PET-OMAD-S (machine-learned potential) run on AuSn8Sb in C222, -0.75% biaxial strain in the (001) plane finished: volume = 26 Å³ per atom
PBE run on rhombohedral Zr3Ti4N7 in R3m, no. 160, -1.5% uniaxial strain along [0001] finished: volume = 11 Å³ per atom
BLYP run on monoclinic RuIrGeSi in P2_1, no. 4 finished: volume = 16 Å³ per atom
MS2 run on PbTiO3 in P4mm finished: volume = 12 Å³ per atom [lab value: volume 12.66 Å³/atom (90 K, diffraction)]